Calculations on trigonal ordered In0.5Al0.5P0.5Sb0.5 (space group P3m1, trigonal) with DFT-PBE (remark: without LO-TO splitting) yield a maximum zone-center phonon frequency (no LO-TO splitting) of 322 cm-1. Calculations on rhombohedral Ca2NCl (space group R-3m, rhombohedral) (ε_[0001] = -3%, uniaxial) with DFT-PBEsol yield a calculated E_gap of 2.17 eV. Calculations on monoclinic ordered Ga2.5Al0.5NP2 (space group Cm, monoclinic) (ε_[010] = -3%, uniaxial) with DFT-PBEsol yield a cell volume per atom of 16.6 Å³/atom. Calculations on B4 ZnO (ε_[1-100] = -1.6%, uniaxial) with PBE+U yield a cell volume per atom of 11.7 Å³/atom. When unstrained ZnO (P63mc) is measured, the volume is 11.90 Å³/atom (293 K, diffraction). Calculations on monoclinic ordered ZnS0.75Te0.25 (space group Cm, monoclinic) (biaxial ε∥ = -2%, (001) plane) with DFT-PBE yield an E_strain of 5.971 meV/atom and a mean in-plane stress (negative in compression) of -2.216 GPa. With rev-vdW-DF2, we obtain for theophrastite (H2NiO2) (at 2 gigapascals) a cell volume per atom of 7.4 Å³/atom. When H2NiO2 (P-3m1) at ambient pressure is measured, the volume is 7.80 Å³/atom (293 K, diffraction). Calculations on delta′-NbN (space group P63/mmc) with DFT-PBE yield a cell volume per atom of 10.7 Å³/atom. In the lab, it shows a volume of 10.55 Å³/atom (diffraction). With EAM (force field), we obtain for monoclinic W4Ta (space group C2/m, monoclinic) a compression modulus of 284 GPa.